{"formula": "Cu5 Lu1 S4", "sg": "C2/c, No. 15", "xc": "r2SCAN, on the structure from r2SCAN", "electronic permittivity in r2SCAN": 9.23}
{"formula": "O3 Si1 V1", "sg": "R-3, No. 148", "xc": "r²SCAN", "calculated least direct gap [eV]": 2.91}
{"formula": "Li3AlSb2", "sg": "I-42d", "xc": "PBE", "formation energy [eV per atom]": -0.50}
{"formula": "vacancy-ordered double perovskite Cs2TeCl6", "xc": "r2SCAN+rVV10", "density [g/cm³]": 3.60, "energy above competing phases [meV/atom]": -107, "cohesive energy [eV/atom]": 2.94, "observed": "density 3.5 g/cm³"}
{"formula": "Cl7 Pt1 Y1", "sg": "R3, No. 146", "xc": "r2SCAN+rVV10", "net magnetic moment [μB per atom]": 0.00}
{"formula": "Cu1 Ge1 Mn1", "sg": "Cmcm, No. 63", "xc": "r²SCAN", "density [g/cm³]": 7.64, "cohesive energy [eV/atom]": 3.73, "states at Fermi level [per eV per atom]": 0.41}
{"formula": "Cr1 La1 O6 Sb1", "sg": "C2/c, No. 15", "xc": "r2SCAN+U", "volume [Å³ per atom]": 13.3}
{"formula": "F5 Mn2 O1 V1", "sg": "P1, No. 1", "xc": "r2SCAN+U", "net magnetic moment [μB per atom]": 0.00}
{"formula": "I2 Ni3 O12", "sg": "P-3, No. 147", "xc": "r²SCAN", "volume [Å³ per atom]": 11.6}
{"formula": "Li6 Ni13 O32 Si6", "sg": "P-1, No. 2", "xc": "r2SCAN+U", "density [g/cm³]": 4.84}
{"formula": "C2 Ca1 Mn1 O6", "sg": "P2_1/c, No. 14", "xc": "r2SCAN+U", "largest atomic moment [μB]": 4.26, "magnetisation [T]": 0.00, "lead of parallel spins over the best other order [meV per magnetic atom]": -6}
{"formula": "As2 Fe2 O7", "sg": "C2, No. 5", "xc": "r2SCAN+U", "density [g/cm³]": 4.61, "energy above competing phases [meV/atom]": 20}
{"formula": "Br1 F1 V1", "sg": "I4_1md, No. 109", "xc": "r2SCAN+U", "volume [Å³ per atom]": 20.6}
{"formula": "Cu2 O3 Sr1", "sg": "Cmmm, No. 65", "xc": "r²SCAN", "calculated least direct gap [eV]": 1.22}
{"formula": "Ba4FeO5", "sg": "Pmmm", "xc": "r2SCAN+U", "calculated band gap [eV]": 0.83}
{"formula": "Li1 Ni1 O2", "sg": "C2, No. 5", "xc": "r2SCAN+U+rVV10", "largest atomic moment [μB]": 1.59, "magnetisation [T]": 0.00, "lead of parallel spins over the best other order [meV per magnetic atom]": -51}
{"formula": "FeSc2CrN4", "sg": "C2", "xc": "r2SCAN+rVV10", "calculated band gap [eV]": 0.42}
{"formula": "V6Co16Si7", "sg": "Fm-3m", "xc": "r²SCAN", "net magnetic moment [μB per atom]": 0.00}
{"formula": "KBiSe2", "sg": "R-3m", "xc": "r²SCAN", "formation energy [eV per atom]": -0.92}
{"formula": "Cl1 F2 La1", "sg": "Cmcm, No. 63", "xc": "DD-r2SCANH with spin-orbit coupling", "excess of the least direct gap over the band gap by DD-r2SCANH [eV]": 0.08}
{"formula": "Gd2 Lu3 P4", "sg": "R-3m, No. 166", "xc": "r2SCAN+rVV10", "volume [Å³ per atom]": 23.4}
{"formula": "La2 Mg1 Mn1 O6", "sg": "I4/m, No. 87", "xc": "PBE", "largest atomic moment [μB]": 2.37, "magnetisation [T]": 0.00, "lead of parallel spins over the best other order [meV per magnetic atom]": -11}
{"formula": "K1 O3 Re1", "sg": "Pm-3m, No. 221", "xc": "PBE", "volume [Å³ per atom]": 12.1}
{"formula": "Co2CrCl7", "sg": "Cmcm", "xc": "PBE", "density [g/cm³]": 2.64, "energy above competing phases [meV/atom]": 29, "cohesive energy [eV/atom]": 3.23}
{"formula": "Au1 Mg3", "sg": "P6_3/mmc, No. 194", "xc": "r²SCAN", "density [g/cm³]": 5.92, "cohesive energy [eV/atom]": 2.51, "states at Fermi level [per eV per atom]": 0.305}
{"formula": "ordered Cs0.5Rb0.5Cl", "sg": "Pmma, No. 51", "xc": "r2SCAN+rVV10", "density [g/cm³]": 3.77, "energy above competing phases [meV/atom]": 7, "cohesive energy [eV/atom]": 3.36}
{"formula": "K1 Ni1 Pt4 Si3", "sg": "Cmcm, No. 63", "xc": "r²SCAN", "density [g/cm³]": 10.59, "cohesive energy [eV/atom]": 5.35, "states at Fermi level [per eV per atom]": 0.32}
{"formula": "CaNi2Si3", "sg": "P4mm", "xc": "r²SCAN", "volume [Å³ per atom]": 15.0}
{"formula": "Mn1 O6 Sr2 W1", "sg": "P2_1/c, No. 14", "xc": "PBE", "largest atomic moment [μB]": 4.01, "magnetisation [T]": 0.00, "lead of parallel spins over the best other order [meV per magnetic atom]": -33, "observed": "ordered moment 4.54 μB (for Mn, 2.4 K, neutron powder diffraction)"}
{"formula": "H1 K1 O6 Os2", "sg": "Cc, No. 9", "xc": "r2SCAN+rVV10", "largest altermagnetic splitting [eV]": 0.36, "mean altermagnetic splitting [eV]": 0.083, "lead of the best altermagnetic order over the best other [meV per magnetic atom]": 101.1}
{"formula": "Na1 Sc1 Se2", "sg": "Fd-3m, No. 227", "xc": "PBE", "density [g/cm³]": 4.05, "energy above competing phases [meV/atom]": 16, "cohesive energy [eV/atom]": 4.19}
{"formula": "Cs2 O1", "sg": "R-3m, No. 166", "xc": "vdW-DF3-opt2", "density [g/cm³]": 4.79, "energy above competing phases [meV/atom]": -146, "observed": "Cs2 O1 (hexagonal, R-3m): density 4.65 g/cm³ (298 K)"}